| crystal | symmetry | system | method | remark | result | measured |
|---|---|---|---|---|---|---|
| tetragonal Ba4O10Sc3 | I4/mmm | neutral O-site vacancy (site 2 of 4), 34-atom simulation cell | HSE06 | - | average DOS within approximately ±0.4 eV of the Fermi level 0.701 states/eV per atom | - |
| trigonal FIrS | P3m1 | atomically thin sheet, N = 2 layers | MS2 | doubtful | ionization potential (IP) 5.19 eV | - |
| marcasite-type ruthenium dinitride | - | B atom occupying a N lattice site, 1-in-16 replacement | LDA | doubtful: it includes the strain energy of another functional's geometry | substitution energy E_sub 1.04 eV | - |
| Rb2TaSBr5 | I4mm | - | PBEsol | - | mean atomic volume 31.4 A^3/atom | - |
| tetragonal Co4IrPd2PtSi4 | I-42m | - | MACE-MPA-0 (machine-learned potential) | - | S-wave velocity of the polycrystalline material 2.548 km/s; θD^el 354.5 K | - |
| monoclinic Bi2Br2MgMnS4 | C2/m | As atom occupying a S lattice site (4-fold site), 1-in-12 replacement | SCAN0 | not the ground state; doubtful | computed widest band gap in the vicinity of the Fermi level 1.479 eV | - |
| TbFe4Al8 | I4/mmm | neutral H interstitial, 26-atom cell | HLE17 | - | average DOS within approximately ±0.4 eV of the Fermi level 0.605 states/eV per atom; spin polarization ratio near the Fermi energy -52.10 %; M_tot per cell 25.95 Bohr magnetons; highest spin magnetic moment among all atomic sites 5.298 Bohr magnetons | - |
| cubic MgO2 (magnesium peroxide) | Pa-3 | Br atom occupying an O lattice site, 1-in-32 replacement | PBEsol | doubtful | computed widest band gap in the vicinity of the Fermi level 1.623 eV | MgO2 (Pa-3): optical gap = 4.41 eV (nanostructure, UV-Vis absorption) |
| tetragonal Br5InNa4 | I4/m | (100)-oriented surface, 14.4-Å-thick slab | PBEsol | - | ionization potential (IP) 4.10 eV | - |
| NiYb | Pnma | (010) surface, 11.7 Å film | HSE06 | 4f levels left out | computed bandgap energy 0.00 eV | - |
| AuAlS2 | P2/c | (110) surface, 6.3 Å film | optPBE-vdW | - | conduction band minimum below the vacuum level 4.43 eV | - |
| 1T-niobium disulphide | P-3m1 | Ni atom occupying a Nb lattice site, 1-in-9 replacement | r²SCAN-L | doubtful: it includes the strain energy of another functional's geometry | substitution energy E_sub 2.83 eV | - |
| chalcopyrite silver aluminium sulfide | I-42d | Ir atom occupying an Al lattice site, 1-in-8 replacement | DD-RSH-CAM | doubtful | computed widest band gap in the vicinity of the Fermi level 0.992 eV | undoped AgAlS2 (chalcopyrite, I-42d): band gap = 3.13 eV |
| stannite CZGS | - | Ni atom occupying a Cu lattice site, 1-in-10 replacement | vdW-DF-cx | - | M_tot per cell 1 Bohr magnetons; highest spin magnetic moment among all atomic sites 0.644 Bohr magnetons | - |
| PdNiIn3 | P-3m1 | (11-20) surface, 4.4 Å film | LDA | doubtful: it includes the strain energy of another functional's geometry | specific surface energy 1.22 J/m² | - |
| monoclinic ordered Y2OI1.5Br0.5 | Cm | - | MACE-MPA-0 (machine-learned potential) | doubtful: it includes the strain energy of another functional's geometry | excess enthalpy over a mechanical mixture of C2/m Y2OBr2 and C2/m Y2OI2 2.257 meV atom⁻¹ | - |
| cubic Os2SiTi | Fm-3m | - | M06-SX | - | computed bandgap energy 0.99 eV | - |
| orthorhombic AsSc5Se4 | Immm | neutral antisite As on the Se sublattice (site 1 of 2), 30 atoms per supercell, pure elements as reference | r²SCAN+SOC | doubtful: it includes the strain energy of another functional's geometry | defect formation energy 0.19 eV | - |
| rhombohedral ordered CdAl0.75Ga0.25BiTe | R3m | - | PBEsol | - | excess enthalpy over a mechanical mixture of R3m CdGaBiTe and R3m CdAlBiTe 0.675 meV atom⁻¹ | - |
| cubic BiInNi | F-43m | Al atom occupying a Ni lattice site, 1-in-8 replacement | r²SCAN | - | substitution energy E_sub 0.81 eV | - |
| LaSbP2 | Cm | (010) surface, 15.9 Å film | r²SCAN | doubtful: the cells may differ in a second way, such as a distortion that only some of them made, so their differences needn't come from the stated change | minimum distance between any two atoms 2.383 angstrom | - |
| cubic GePtTe | P213 | - | r²SCAN | - | length of lattice vector a 6.296 angstrom | - |
| RhPt | R-3m | - | r²SCAN+SOC | doubtful: it includes the strain energy of another functional's geometry | formation enthalpy 0.00 eV/atom | - |
| MgAuZn2 | I4/mmm | (100) surface, 6.0 Å film | HISS+SOC | - | electron work function 4.16 eV | - |
| tetragonal AuCu3Zn4 | P4/mmm | - | r²SCAN | - | average DOS within approximately ±0.4 eV of the Fermi level 0.239 states/eV per atom | - |
| wolframite-type scandium tantalate | - | (110)-oriented surface, 11.0-Å-thick slab | HSE03 | - | ionization potential (IP) 7.31 eV | - |
| trigonal Al9MoPtW | P312 | neutral Al-site vacancy (site 3 of 4), 36-atom simulation cell | WC | - | average DOS within approximately ±0.4 eV of the Fermi level 0.470 states/eV per atom | - |
| orthorhombic Pt3RhV2 | Pmm2 | (110)-oriented surface, 6.6-Å-thick slab | PBEsol | - | average DOS within approximately ±0.2 eV of the Fermi level 1.090 states/eV per atom | - |
| Ca2Pd6Sb | C2/m | - | r²SCAN+rVV10 | - | mean atomic volume 18.8 A^3/atom | - |
| orthorhombic Ba2NaO12Sr2Ta3 | Fmmm | - | vdW-DF-C09 | doubtful: it includes the strain energy of another functional's geometry | formation enthalpy -3.22 eV/atom | - |
| tetragonal PdPt2Ti2 | P4/mbm | Ir atom occupying a Pt lattice site, 1-in-12 replacement | HSEsol | - | average DOS within approximately ±0.4 eV of the Fermi level 0.349 states/eV per atom | - |
| monoclinic Ag2CoNi3Sb8 | Cm | - | PBEsol | - | average DOS within approximately ±0.4 eV of the Fermi level 0.475 states/eV per atom; excess enthalpy over a mechanical mixture of R-3m Co2AgSb4 and R-3m Ni2AgSb4 8.562 meV atom⁻¹ | - |